Calculated properties

crystal, space group, case, functional, remark, result, experiment
InScAlN3, P3m1, "Zn substituting for Al, 1 in 4", DFT-PBE, doubtful, net spin magnetic moment per cell 0.411 Bohr magnetons; maximum local spin moment 0.029 Bohr magnetons, -
zinc metastannate, -, "(001) slab, with a thickness of about 12 Å", DFT-PBEsol, -, calculated minimum direct band gap 1.685 eV, -
zinc-blende CuCl, F-43m, "(110) surface, 9.6 Å film", optB86b-vdW, -, conduction band minimum below the vacuum level 4.31 eV, -
Pb₂TiSnO₆, I4mm, -, DFT-PBE, -, formation energy from the elements -1.86 eV per atom, -
Nb2AlC MAX phase, P63/mmc, "Cd substituting for Al, under -0.75% of biaxial strain in the (0001) plane (on the ordered crystal's own axes), 1 in 8", MACE-MPA-0 (machine-learned potential), -, substitution energy E_sub 1.31 eV, -
WGeSi, Ibam, "(100) face, 4.0 Å thick film", DFT-r2SCAN, -, electronic density of states near the Fermi level (within about 0.2 eV) 0.656 states/eV per atom, -
AlGaP₂, Cm, -, PET-MAD-S 1.6 (machine-learned potential), -, V/N 20.8 Å3/atom, -
AgAl3, -, "(11-20) film, about 10 Å thick", RPBE, -, electronic density of states near the Fermi level (within about 0.2 eV) 0.432 states/eV per atom, -
Ba₇Ga₄As₉, Pmmn, "neutral V_Ba center (7-fold site), supercell size: 40 atoms, reference: pure elements", DFT-PBEsol, doubtful, formation energy E_f 4.33 eV, -
Fe3Ge, Pm-3m, "(111) surface, 8.3 Å film", DFT-PBE, doubtful: it includes the strain energy of another functional's geometry, surface energy σ 1.47 J/m², -
BaMgGe, P4/nmm, "(100) surface, 11.6 Å film", DFT-PBE, doubtful, electronic density of states near the Fermi level (within about 0.2 eV) 0.258 states/eV per atom, -
thortveitite-type In2Ge2O7, C2/m, "(110) surface, 15.7 Å film", DFT-PBEsol, -, conduction band minimum below the vacuum level 5.75 eV, -
chalcopyrite zinc germanium phosphide, -, "(110) face, 7.8 Å thick film", DFT-PBEsol, doubtful: it includes the strain energy of another functional's geometry, surface energy σ 0.85 J/m², -
cubic BAs, F-43m, "neutral B-on-As antisite, 32-atom cell, As-rich", PET-OMat-S (machine-learned potential), -, formation energy E_f 2.09 eV, -
ThSi2-type barium digermanide, I4₁/amd, "(110) face, 8.4 Å thick film", DFT-PBEsol, -, surface energy σ 0.62 J/m², -
Li₂RhGa, F4̄3m, -, DFT-PBEsol, -, lattice parameter a 5.910 Å; calculated density 6.002 g/cm³; average distance from each atom to its closest neighbor 2.559 Å; smallest interatomic separation 2.559 Å, a = 6.032 Å (diffraction)
Na6GeSe, P-6m2, "neutral Na vacancy (9-fold site), 24-atom cell", DFT-r2SCAN, -, electronic density of states near the Fermi level (within about 0.4 eV) 0.265 states/eV per atom, -
rock-salt cesium chloride, Fm3̄m, "(001) face, 10.3 Å thick film", DFT-PBEsol, -, conduction band minimum below the vacuum level 1.10 eV, -
Sn₃ZnO₄, Pmm2, -, HSEsol, -, calculated Eg 0.93 eV, -
BeGeAs₂, P3m1, -, PET-MAD-S 1.6 (machine-learned potential), -, bulk modulus B 68 GPa, -
magnesium, R3̄m, "(0001) face, 13.0 Å thick film", DFT-PBEsol, doubtful, electronic density of states near the Fermi level (within about 0.2 eV) 0.429 states/eV per atom, -
rock-salt HfC, Fm-3m, "(001) surface, 9.2 Å film", DFT-PBEsol, doubtful: it includes the strain energy of another functional's geometry, surface energy σ 1.97 J/m², "HfC (phase not stated): mean surface energy = 2.13 J/m² (1723 K, multiphase equilibrium)"
CdI2-type vanadium ditelluride, -, -, PBE+D3(BJ), -, electronic density of states near the Fermi level (within about 0.2 eV) 0.667 states/eV per atom; Fermi velocity averaged over the Fermi surface 3.223 10⁵ m/s; spin polarization near the Fermi level 3.28 %; maximum local spin moment 0.732 Bohr magnetons, -
GaAl₇, Cmmm, "neutral V_Ga center, 32-site supercell, μ_Ga at the Ga-rich limit", DFT-r2SCAN, doubtful: it includes the strain energy of another functional's geometry, formation energy E_f 0.49 eV, -